r2SCAN+U predicts that Y₂Mo₂O₇ (I4₁/a, #88) has a largest atom-resolved magnetic moment of 1.15 Bohr magnetons, a μ_0M of 0.34 T and an E(lowest non-FM order) − E(FM) of 10 meV per magnetic atom. r2SCAN meta-GGA gives CuMnF₄ (P2₁/c, #14) a largest atom-resolved magnetic moment of 4.08 Bohr magnetons, a μ_0M of 0.64 T and an E(lowest non-FM order) − E(FM) of 6 meV per magnetic atom. r2SCAN meta-GGA predicts that Mn2AuAl (Fm-3m) has a largest atom-resolved magnetic moment of 3.88 Bohr magnetons, a μ_0M of 0.00 T, a magnitude of the spin polarization at the Fermi level of 0.00 % and an E(lowest non-FM order) − E(FM) of -36 meV per magnetic atom. r2SCAN+U predicts that NaMnO₂ (I4̄2d, #122) has a largest atom-resolved magnetic moment of 3.15 Bohr magnetons, a μ_0M of 0.00 T and an E(lowest non-FM order) − E(FM) of -44 meV per magnetic atom. Measurements on NaMnO2 (C2/m) find an ordered moment of 2.92 μB (for Mn, neutron powder diffraction).